Computed values

Within r2SCAN+rVV10, Al$_2$B$_4$N$_5$As in Cm, No. 8 (remark: doubtful: the cells may differ in a second way, such as a distortion that only some of them made, so their differences needn't come from the stated change) is found to have a formation enthalpy of -0.74 eV/atom.

Sn2GeSTe2 in P3m1 was studied in PBEsol, where its V/N equals 26.9 Å^3/atom.

Within PBE, platinum ditelluride (PtTe$_2$) in P-3m1, No. 164 (biaxially strained by -0.5% in the (10-10) plane) is found to have a density of states within about 0.2 eV of the Fermi energy of 0.414 states/eV per atom, a ⟨v$_F$⟩ of 5.328 10⁵ m/s, an energy difference ΔE with respect to the unstrained lattice of 0.399 meV/atom and a mean in-plane stress (negative in compression) of -0.448 GPa.

A freestanding sheet of GeBiSbTe4 was studied in PBEsol (remark: doubtful), where its electron affinity (EA) equals 4.79 eV.

trinickel aluminide (Ni$_3$Al) in Fm-3m, No. 225 was studied in PBE (remark: doubtful), where its density of states within about 0.2 eV of the Fermi energy equals 0.748 states/eV per atom.

Within HSE06@PBE, a 2D sheet of antimony(III) sulfide (Sb$_2$S$_3$) is found to have a VBM depth below vacuum of 5.84 eV.

Within PBE+D3(BJ), zinc-blende InP in F-43m (+2% biaxial strain in the (001) plane) is found to have an energy difference ΔE with respect to the unstrained lattice of 5.224 meV/atom and a mean in-plane stress (negative in compression) of 1.623 GPa.

FeVN$_2$Br$_2$ in P-6m2, No. 187 was studied in PBE+D2, where its magnetic moment equals 0.75 μB/atom.

Within AM05, SnZnO$_2$ in C2/m, No. 12 is found to have a calculated minimum direct band gap of 0.842 eV.

Within PET-MAD-S 1.6 (machine-learned potential), ordered Ge$_{0.125}$Si$_{0.875}$ in I-42m, No. 121 is found to have an elastic stiffness constant C$_{44}$ of 66.84 GPa, a Hill-averaged Poisson ratio of 0.237, a theoretical Vickers hardness (H$_v$, empirical model) of 8.165 GPa, a longitudinal acoustic velocity (polycrystalline average) of 7.581 km s⁻¹, a v$_t$ (polycrystal) of 4.450 km s⁻¹ and an elastic Debye temperature θ$_D$ of 536.9 K.

KLaSiS$_4$ in P2$_1$/m, No. 11 (biaxially strained by -1.2% in the (001) plane) was studied in vdW-DF-C09, where its calculated minimum direct band gap equals 2.293 eV.

Within HSE06@PBE, α-potassium tetrahydroborate in F-43m, No. 216 (-2% axial strain in the [110] direction) is found to have a calculated bandgap energy of 7.39 eV.

EuCaMn$_4$P$_4$ in P2/m, No. 10 was studied in MACE-MPA-0 (machine-learned potential), where its frequency of the lowest Γ-point optical mode (negative values denote imaginary frequencies) equals 93.45 cm^-1.

Within SevenNet-0 (machine-learned potential), α-Si3N4 in P31c is found to have a V/N of 10.7 Å^3/atom. In experiments on it, the volume is 10.49 Å³/atom (diffraction).

SnPb3Se4 in Cmmm (+1.5% biaxial strain in the (001) plane, other dimensions held) was studied in CHGNet 0.3.0 (machine-learned potential), where its energy difference ΔE with respect to the unstrained lattice equals 3.314 meV/atom and its mean in-plane stress (negative in compression) equals 1.163 GPa.

Within LDA, Zn4STe3 in Pmm2 (remark: doubtful: it includes the strain energy of another functional's geometry) is found to have a formation enthalpy of -0.47 eV/atom.

PtCu$_4$ in R-3m, No. 166 (biaxially strained by +1.5% in the (0001) plane) was studied in WC (remark: doubtful), where its energy difference ΔE with respect to the unstrained lattice equals 6.484 meV/atom.

Within LDA, a 2D sheet of molybdenum trisulphide (MoS$_3$) is found to have a calculated minimum direct band gap of 1.258 eV.

Within r²SCAN, Sr2FeO3F in P4/nmm (-0.5% biaxial strain in the (001) plane) is found to have a magnetic moment of 0.68 μB/atom.

rocksalt manganese monosulfide was studied in r²SCAN (remark: not the ground state), where its V/N equals 17.8 Å^3/atom. In the lab, it shows a volume of 17.82 Å³/atom (diffraction).

Within PBE, SrZn2Ge2 in I4/mmm is found to have a density of states within about 0.2 eV of the Fermi energy of 0.244 states/eV per atom.

A sheet of WMoO6 (-2% biaxial strain in its plane) was studied in rVV10 (remark: doubtful), where its electron affinity (EA) equals 7.80 eV.

Within GW (G0W0@PBE), ordered Cd$_{0.5}$Zn$_{0.5}$F$_2$ in Cmmm, No. 65 (at 3 GPa) is found to have a calculated bandgap energy of 6.11 eV.

Within PBEsol, Ba2Mn2Sb2O in P63/mmc (+2% biaxial strain in the (0001) plane, other dimensions held) is found to have a mean distance to the closest neighbouring atom of 2.549 Å, a smallest first-neighbour distance of barium of 2.736 Å and a distance from barium to the furthest atom in its first coordination sphere of 3.544 Å.